Calculated properties

## C6H11NS5 (No. 1)
r²SCAN+D3(BJ) results
remark: doubtful
me*: 3.05 mₑ

## CsKZn2Bi2 (No. 164)
PET-OMat-S (machine-learned potential) results
lowest optical phonon frequency at Γ (imaginary shown as negative): 25.26 cm^-1

## Au (No. 225), -1.2% uniaxial deformation along [110]
EAM (force field) results
E_strain: 0.628 meV atom⁻¹
σ (uniaxial, tension positive): -1.013 GPa

## Li2Lu2Pd2PbSi (No. 160)
PET-OMat-S (machine-learned potential) results
E_form: -0.64 eV per atom

## W2MoS4Te2 (No. 8), -1% uniaxial deformation along [010]
rev-vdW-DF2 results
me*: 0.62 mₑ

## ZnSe (No. 166)
r²SCAN+D3(BJ) results
computed energy band gap: 2.22 eV
lab value: ZnSe (zincblende, F-43m): band gap 2.7 eV (298 K)

## Y4S3O4 (No. 38), external pressure of 4.5 GPa
vdW-DF-cx results
direction-averaged hole mass mh (harmonic mean): 0.898 mₑ

## RuCoPbO6 (P312), -0.75% uniaxial strain along [0001]
r2SCAN meta-GGA results
density of states N(E) averaged over approximately EF ± 0.2 eV: 0.297 states/eV per atom
electron spin polarization in an energy window around EF: 75.45 %
maximum site-projected spin moment: 1.150 Bohr magnetons

## chalcopyrite LiInTe2 (I-42d)
DFT (PBEsol) results
ρ: 4.826 g/cm3
mean nearest-neighbour distance: 2.746 angstrom
a-axis length: 6.419 angstrom
cell length c: 12.59 angstrom
⟨dNN⟩ (In site, 4-fold coordination): 2.796 angstrom
lab value: density 4.87 g/cm³ (tetragonal), a = 6.419, c = 12.486 Å (tetragonal)

## RbGeO (No. 139), external pressure of 2 GPa
r2SCAN meta-GGA results
density of states N(E) averaged over approximately EF ± 0.2 eV: 0.170 states/eV per atom

## CrAlF6 (No. 148)
MACE-MPA-0 (machine-learned potential) results
bulk modulus B: 32 GPa

## monoclinic Ba2BiTaO6, -1% uniaxial deformation along [100]
DFT (PBEsol) results
a-axis length: 10.29 angstrom
cell parameter along the b axis: 6.020 angstrom
cell length c: 6.078 angstrom
ρ: 8.164 g/cm3
mean nearest-neighbour distance: 2.160 angstrom
minimum first-shell coordination distance d_min of O: 1.992 angstrom

## NpCu4Al8 (I4/mmm), +3% biaxial strain in the (001) plane
DFT (PBEsol) results
remark: doubtful: the result may have an error that comes from the set-up or the analysis
maximum site-projected spin moment: 3.691 Bohr magnetons

## CsGeSbI6 (No. 149)
DFT (PBEsol) results
cell volume per atom: 48.4 Å3/atom

## Zr3O (No. 167), +1.5% uniaxial deformation along [11-20]
PET-OMat-S (machine-learned potential) results
cell volume per atom: 18.1 Å3/atom
lab value: unstrained Zr3O (R-3c): volume 17.83 Å³/atom (diffraction)

## Y5ScRh3Pd3 (No. 44)
DFT (PBEsol) results
computed energy band gap: 0.00 eV